{"formula": "rhombohedral SnTl₂Se₂O₈", "sg": "R3̄m, no. 166", "xc": "DFT-PBEsol", "c33 [GPa]": 48.20, "c44 [GPa]": 10.55, "Poisson's ratio from the Hill-averaged bulk and shear moduli": 0.364, "polycrystalline longitudinal sound velocity [km s⁻¹]": 2.757, "shear sound speed (polycrystalline) [km s⁻¹]": 1.275, "elastic Debye temperature θ_D [K]": 169.5}
{"formula": "monoclinic ordered Hf₀.₅Zr₀.₅PtSe₂Te₂", "sg": "C2/m, no. 12", "xc": "r2SCAN+rVV10", "density of states within about 0.4 eV of the Fermi energy [states/eV per atom]": 0.198, "Hill shear modulus [GPa]": 26.04, "isotropic Young's modulus in the Voigt–Reuss–Hill (VRH) scheme [GPa]": 63.00, "largest normal-mode wavenumber at the simulation cell's Brillouin-zone center [1/cm]": 226.7, "E_mix (ref. HfPtSe₂Te₂ and ZrPtSe₂Te₂, both P3̄m1) [meV per atom]": 0.219, "Poisson's ratio from the Hill-averaged bulk and shear moduli": 0.210}
{"formula": "hexagonal Ta₃N₂S", "sg": "P6₃/mmc, no. 194", "xc": "DFT-PBEsol", "lowest zone-center optical phonon frequency (negative if imaginary) [1/cm]": 51.41}
{"formula": "orthorhombic Hf₂ZrRu₃Fe₃Si₃", "sg": "Imm2, no. 44", "xc": "DFT-HSE06", "formation energy per atom [eV per atom]": -0.54}
{"formula": "β-As₂Te₃", "sg": "R3̄m, no. 166", "case": "uniaxially strained by -1.5% along [0001]", "expt.": "unstrained As2Te3 (C2/m): band gap = 0.43 eV", "xc": "HSE06+D3(BJ)", "computed minimum vertical band gap [eV]": 0.196, "strain energy per atom [meV per atom]": 1.144, "uniaxial tensile stress (negative in compression) [GPa]": -1.020}
{"formula": "orthorhombic LaScO₃", "xc": "DFT-r2SCAN", "largest normal-mode wavenumber at the simulation cell's Brillouin-zone center [1/cm]": 669.3}
{"formula": "monoclinic ordered AlTe₀.₂₅S₀.₇₅", "sg": "Cm, no. 8", "xc": "PET-MAD-S 1.6+D3(BJ) (machine-learned potential)", "Hill shear modulus [GPa]": 20.11, "isotropic Young's modulus in the Voigt–Reuss–Hill (VRH) scheme [GPa]": 50.19, "largest normal-mode wavenumber at the simulation cell's Brillouin-zone center [1/cm]": 453.6, "E_mix (ref. AlTe and AlS, both P3̄m1) [meV per atom]": 48.50, "Poisson's ratio from the Hill-averaged bulk and shear moduli": 0.248}
{"formula": "Ca2Sc2O5", "sg": "P4/mmm", "xc": "rigid-ion Morse (force field)", "atomic volume [Å3/atom]": 13.9}
{"formula": "LaNiCuZn", "sg": "R3m", "xc": "DFT-HSE06", "density of states within about 0.2 eV of the Fermi energy [states/eV per atom]": 0.549, "mean Fermi speed [10⁵ m/s]": 5.047}
{"formula": "trigonal intermetallic IrAg₂CuAl₄", "sg": "P3m1, no. 156", "case": "uniaxially strained by -1.6% along [112̄0]", "xc": "DFT-HSE06", "computed energy gap [eV]": 0.00}
{"formula": "tetragonal intermetallic V₃W₂", "sg": "I4/mmm, no. 139", "xc": "DFT-PBEsol", "c33 [GPa]": 364.0, "c44 [GPa]": 33.34, "Poisson's ratio from the Hill-averaged bulk and shear moduli": 0.403, "polycrystalline longitudinal sound velocity [km s⁻¹]": 5.027, "shear sound speed (polycrystalline) [km s⁻¹]": 2.025, "elastic Debye temperature θ_D [K]": 283.7}
{"formula": "BaAgBr3", "sg": "C2/m", "xc": "HISS", "computed energy gap [eV]": 4.60}
{"formula": "rhombohedral ScRhH₆ (scandium rhodium hydride)", "sg": "R3̄m, no. 166", "xc": "PET-OMat-S (machine-learned potential)", "lowest zone-center optical phonon frequency (negative if imaginary) [1/cm]": -132.1}
{"formula": "monoclinic AlGa₃TiO₈ (aluminum gallium titanium oxide)", "sg": "Cm, no. 8", "case": "at p = 10 GPa", "xc": "DD-PBE0+SOC", "computed energy gap [eV]": 5.29}
{"formula": "MgZr2Ga", "sg": "P4/mmm", "xc": "DFT-HSE06", "remark": "without LO-TO splitting", "highest-frequency Γ mode without LO–TO splitting [1/cm]": 303}
{"formula": "orthorhombic NbSi₂ (niobium silicide)", "sg": "Cmcm, no. 63", "case": "+2.4% equibiaxial strain in (001)", "expt.": "unstrained NbSi2 (P6222): band gap = 0 eV (a metal, no gap)", "xc": "v2-sregTM", "computed energy gap [eV]": 0.00}
{"formula": "InGa2Al3As6", "sg": "P3m1", "xc": "DFT-HSE06", "computed minimum vertical band gap [eV]": 1.221}
{"formula": "cubic Zr₃GaC (zirconium gallium carbide)", "sg": "Pm3̄m, no. 221", "xc": "HSE03", "remark": "without LO-TO splitting", "highest-frequency Γ mode without LO–TO splitting [1/cm]": 610}
{"formula": "rhombohedral ordered Ga₀.₈₇₅Al₀.₁₂₅As₀.₈₇₅P₀.₁₂₅", "sg": "R3m, no. 160", "xc": "DFT-r2SCAN", "effective mass of electrons [m_0]": 0.08}
{"formula": "trigonal Sr₂CaO₃ (strontium calcium oxide)", "sg": "P3̄m1, no. 164", "case": "+1% equibiaxial strain in (0001)", "xc": "DFT-r2SCAN", "length of lattice vector a [Å]": 3.605, "unit-cell parameter c [Å]": 8.706, "theoretical density [g/cm³]": 4.462, "average nearest-neighbor distance [Å]": 2.523, "minimum first-shell coordination distance d_min of Ca [Å]": 2.478, "d_max from Ca to its first coordination shell [Å]": 2.478}
{"formula": "orthorhombic LaLuO₃", "case": "+1% equibiaxial strain in (001)", "expt.": "unstrained LaLuO3 (perovskite, Pnma): optical gap = 5.6 eV", "xc": "ωB97X", "computed energy gap [eV]": 11.38}
{"formula": "hexagonal intermetallic MnAl₅", "sg": "P6̄2m, no. 189", "case": "+1% equibiaxial strain in (0001)", "xc": "PET-OMat-S (machine-learned potential)", "remark": "without LO-TO splitting", "highest-frequency Γ mode without LO–TO splitting [1/cm]": 405}
{"formula": "hexagonal Ti₆AlSiC₄", "sg": "P6̄m2, no. 187", "xc": "HSE12s", "atomic volume [Å3/atom]": 12.1}
{"formula": "rhombohedral intermetallic Ta₂W₄Ru", "sg": "R3̄m, no. 166", "xc": "DFT-PBEsol", "lowest zone-center optical phonon frequency (negative if imaginary) [1/cm]": 130.4, "phonon-limited in-plane resistivity ρ_ab at 300 K [μΩ·cm]": 21.92, "c-axis ρ_e-ph at 300 K [μΩ·cm]": 12.67, "electron-phonon coupling strength λ": 0.427, "electron mean free path (EMFP) at 300 K [nm]": 7.224}
{"formula": "trigonal Li₂BaO₂ (lithium barium oxide)", "sg": "P3̄m1, no. 164", "xc": "RPA@r2SCAN", "formation energy per atom [eV per atom]": -2.21}
{"formula": "GeSi3C3Sn", "sg": "Pmm2", "xc": "r2SCAN+rVV10", "formation energy per atom [eV per atom]": 0.11}
{"formula": "rhombohedral LaFeO₃", "sg": "R3̄c, no. 167", "case": "(0001) plane strained biaxially by +2.4%, remaining dimensions unchanged", "expt.": "unstrained LaFeO3 (orthorhombic perovskite, Pnma): saturation moment per atom = 0.0088 μB (single crystal, in a saturating field, weak ferromagnetic moment of canted antiferromagnet)", "xc": "vdW-DF-C09", "net spin moment [Bohr magnetons per atom]": 0.77}
{"formula": "tetragonal intermetallic WMo₈", "sg": "I4/mmm, no. 139", "case": "+3.6% equibiaxial strain in (100)", "xc": "DFT-r2SCAN", "atomic volume [Å3/atom]": 16.5}
{"formula": "AgIn", "sg": "P4/nmm", "xc": "MACE-MPA-0 (machine-learned potential)", "remark": "doubtful: it relaxed to a cell whose proportions differ from the given one's by over 8%", "formation energy per atom [eV per atom]": 0.01}
{"formula": "orthorhombic Ba₂Au₄ZnGaIn₂", "sg": "C222, no. 21", "case": "+2% equibiaxial strain in (001)", "xc": "DFT-PBEsol", "remark": "doubtful", "density of states within about 0.2 eV of the Fermi energy [states/eV per atom]": 0.534}
{"formula": "tetragonal intermetallic Y₂ZnIn", "sg": "P4/mmm, no. 123", "case": "uniaxial [001] strain of +2.4%, laterally clamped", "xc": "DFT-PBEsol", "lowest zone-center optical phonon frequency (negative if imaginary) [1/cm]": 98.20}
{"formula": "Ca2BiSb2", "sg": "Immm", "case": "+1.2% biaxial strain in the (100) plane", "xc": "DFT-HSE06", "remark": "without LO-TO splitting", "highest-frequency Γ mode without LO–TO splitting [1/cm]": 179}